First-principles data

| Compound | Symmetry | Functional | Volume per atom [A^3/atom] | experiment |
|---|---|---|---|---|
| trigonal Sc2InTi2N3 | P3m1 | DFT-PBEsol | 13 | - |
| tetragonal Ho4O5Br2 | P-4m2 | r2SCAN+D4 | 18 | - |
| trigonal CuScS2 | P3m1 | r2SCAN+D4 | 18 | volume 18.40 Å³/atom (diffraction) |
| RbFeSe2 | I-4m2 | r2SCAN+rVV10 | 27 | - |
| Be2PtSe3 | P42/mmc | DFT-r2SCAN | 19 | - |
| cubic BaPtPH | P213 | DFT-r2SCAN | 18 | - |
| rhombohedral Pd6Pt9P2 | R-3 | DFT-r2SCAN | 15 | - |
| orthorhombic Er3GaS6 | Cmc21 | DFT-r2SCAN | 22 | volume 21.75 Å³/atom (diffraction) |
| orthorhombic CaBeB | Pmma | r2SCAN+rVV10 | 15 | - |
| cubic ZrPtSn | F-43m | DFT-r2SCAN | 22 | - |
| tetragonal K2SrCl4 | I-42d | r2SCAN+rVV10 | 27 | - |
| La2TbS4 | I-42d | DFT-r2SCAN | 23 | - |
| tetragonal LiMgPt2Sb2 | P-4m2 | DFT-PBEsol | 20 | - |
| PdH | R-3m | DFT-r2SCAN | 9 | PdH (Fm-3m): volume 8.12 Å³/atom (diffraction) |
| LiAgV2O6 | R3 | r2SCAN+D4 | 10 | - |
| Sr2CaCl6 | P-62m | r2SCAN+rVV10 | 24 | - |
| YThS2 | P4/mmm | DFT-r2SCAN | 22 | - |
| cubic Li4(BH4)(NH2)3 | I213 | DFT-r2SCAN | 8 | volume 8.42 Å³/atom (293 K, diffraction) |
| HfNbN2 | P63/mmc | DFT-PBEsol | 11 | - |
| B2 AgCl | - | DFT-r2SCAN | 20 | AgCl (Fm-3m): volume 21.33 Å³/atom (diffraction) |
| orthorhombic Ca2AsH | Cmcm | DFT-HSE06 | 21 | - |
| rhombohedral Bi8Te3 | R-3m | rev-vdW-DF2 | 35 | - |
| monoclinic LuBeF5 | C2/c | DFT-r2SCAN | 15 | - |
| trigonal Sr2Pb2Al2O7 | P-3m1 | DFT-HSE06 | 16 | - |